HSE06 gives PbSiGe16C2 [Pm] a computed band gap of 0.00 eV.
HSE06 gives Ti5O2 [C2/c] a computed band gap of 0.00 eV.
r2SCAN predicts that an ordered Cd0.2Zn0.8Se0.4Te0.6(010) slab [Cm] (6.3 Å film) has a computed band gap of 2.14 eV.
HSE06 gives Sc4SbS2 [Cmcm] a computed band gap of 0.00 eV.
HSE06 predicts that a BaCaCdAsBi(010) slab [Cmc21] (9.3 Å film) has a computed band gap of 0.47 eV.
HSEsol predicts that a Sr2Pt4Si3(100) slab [I-4m2] (8.3 Å film) has a computed band gap of 0.00 eV.
LDA gives a film with its surfaces parallel to the (11-20) planes of SrSn2Ge2 (about 10 Å thick (on the ordered crystal's own axes), with Pb for the outermost Sn) a computed band gap of 0.00 eV.
PBEsol predicts that a BiGaTeO6(11-20) slab [P312] (7.8 Å film) has a computed band gap of 1.96 eV. In the lab, bulk BiGaTeO6 (P312) shows a band gap of 3.49 eV (298 K, UV-vis diffuse reflectance).